Calculated properties

| Compound | Symmetry | System | Theory | Remark | Work function [eV] | measured |
|---|---|---|---|---|---|---|
| Pd | - | (001) film, about 10 Å thick, with Au for the outermost Pd | PBE+SOC | - | 5.21 | - |
| CsCl-type VFe | - | (110)-oriented surface, 12.0 Å slab | DFT-PBEsol | - | 4.55 | - |
| monoclinic CoNiSi2 | #4 | (100)-oriented surface, 8.8 Å slab | DFT-PBEsol | - | 5.03 | - |
| orthorhombic IrSi | - | (001)-oriented surface, 9.4 Å slab | DFT-PBEsol | - | 4.81 | IrSi (Pnma): work function = 5.08 eV (photoemission in UHV) |
| trigonal AgCu2 | #164 | (10-10)-oriented surface, 4.7 Å slab | DFT-PBEsol | - | 4.61 | - |
| PdZnAl | - | (110)-oriented film, roughly 8 Å in thickness, outermost Zn sites occupied by Hg | optB86b-vdW | - | 4.31 | - |
| tetragonal PdPt | #129 | (100)-oriented surface, 4.1 Å slab | DFT (r2SCAN) | - | 4.97 | - |
| PtCoOSe | R3m | (11-20) surface, 9.4 Å film | DFT-PBE | - | 5.08 | - |
| body-centered cubic Sr | - | (311)-oriented surface, 6.5 Å slab | AM05 | - | 0.97 | Sr (Fm-3m): work function = 2.59 eV (experimental value quoted from Michaelson's 1977 compilation) |
| hexagonal MnBi | #194 | (10-10)-oriented surface, 7.3 Å slab | DFT (r2SCAN) | - | 4.40 | - |
| fcc Cu | - | (111)-oriented surface, 8.2 Å slab | DFT-PBE | - | 4.77 | work function = 4.85 eV ((111) face) |
| monoclinic TaWMoS6 | #8 | two-dimensional crystal, layer count 1 | DFT (LDA) | - | 6.06 | - |
| 4H-Ag | P63/mmc | (0001) surface, 7.3 Å film | DFT (r2SCAN) | - | 4.44 | Ag (Fm-3m): work function = 4.7 eV (photoelectric) |
| tetragonal MoGaAs | #107 | (100)-oriented surface, 4.9 Å slab | DFT (r2SCAN) | - | 4.70 | - |
| hexagonal VPBr | #186 | two-dimensional crystal, layer count 1 | DFT (LDA) | doubtful | 5.40 | - |
| tetragonal LaPdGa3 | #119 | (100)-oriented surface, 6.3 Å slab | DFT (LDA) | - | 3.89 | - |